Task: estimate the HSE06 hybrid DFT result for a Sn dopant on a Nb site in monoclinic yttrium niobate (1 in 4).
Answer: calculated largest gap near EF 4.372 eV, calculated HOMO-LUMO energy gap ΔEHL 0.282 eV, net magnetic moment of the simulation cell (spin only) 1 μB and largest local spin magnetic moment μ_spin 0.356 μB
Measurements on undoped YNbO4 (C2/c) find a band gap of 4.1 eV (powder, absorption edge and luminescence excitation).

Task: estimate the LAK result for an Al dopant on a Si site in C3Si2Ti in Imm2 (1 in 10) (remark: doubtful: it includes the strain energy of another functional's geometry).
Answer: substitutional energy 1.57 eV

Task: estimate the DD-r²SCANH result for a Si dopant on a Ge site in Ge2HfO9Sr3 in P-3m1 (1 in 6).
Answer: calculated largest gap near EF 5.640 eV and calculated HOMO-LUMO energy gap ΔEHL 5.640 eV

Q: What does HSE12 give for the (110) surface of Y5ScAl4 in P4/mmm (10.1 Å film)?
A: The vacuum work function is 3.38 eV.

Q: What does DFT-LDA give for a Bi dopant on a Sb site in As2BaSb in C2/m (1 in 8) (remark: doubtful: it includes the strain energy of another functional's geometry)?
A: The substitutional energy is 0.22 eV.

Task: estimate the r2SCAN meta-GGA result for the neutral Ca self-interstitial in CaIn2Pt4Y in P-6m2 (32-atom cell, from the pure elements).
Answer: formation energy 0.60 eV

Task: estimate the PBEsol+SOC result for the Fe2Ge2Yb (100) surface in I4/mmm (3.9 Å film).
Answer: vacuum work function 4.17 eV

Task: estimate the r²SCAN+SOC result for the (100) surface of BaAu2GaAl in P4/nmm (4.6 Å film).
Answer: DOS within ~0.2 eV of EF 0.583 states/eV per atom